1. Ag2CuIn (space group Pmm2): DFT (PBE) average volume per atom 17.6 Å^3/atom
2. Pt (space group Fm-3m): DFT (r2SCAN) average volume per atom 15.3 Å^3/atom; vs measured: volume 15.08 Å³/atom (diffraction)
3. Hf2TaNbC2N2 (space group R3m), SL with (m, n) = (1, 1): DFT (PBE) average volume per atom 11.5 Å^3/atom
4. MgAu3 (space group P6_3/mmc): DFT (PBE) average volume per atom 17.7 Å^3/atom; vs measured: MgAu3 (Cmcm): volume 16.92 Å³/atom (diffraction)
5. TaTiRu2Rh2Co2 (space group Pmmm), SL with (m, n) = (1, 1): DFT (PBE) average volume per atom 13.7 Å^3/atom
6. CsSnIClBr (space group Pmmm), SL with (m, n) = (1, 1): DFT (r2SCAN) average volume per atom 41.0 Å^3/atom
7. PtPdTe4 (space group P2/m): DFT (PBEsol) average volume per atom 24.1 Å^3/atom
8. HfTiGe2Si2 (space group F222), SL with (m, n) = (1, 1): PET-OMat-S (machine-learned potential) average volume per atom 16.2 Å^3/atom
9. CdHgSSe (space group R3m): PET-MAD-S 1.6 (machine-learned potential) average volume per atom 27.5 Å^3/atom
10. antifluorite dirubidium selenide (space group Fm-3m): DFT (PBE) average volume per atom 44.3 Å^3/atom; vs measured: volume 42.97 Å³/atom (diffraction)
11. TaNbCS (space group Imm2): PET-OMAD-S (machine-learned potential) average volume per atom 13.1 Å^3/atom
12. Mg3In3SiGe (space group P1), SL with (m, n) = (2, 2): RPBE average volume per atom 24.7 Å^3/atom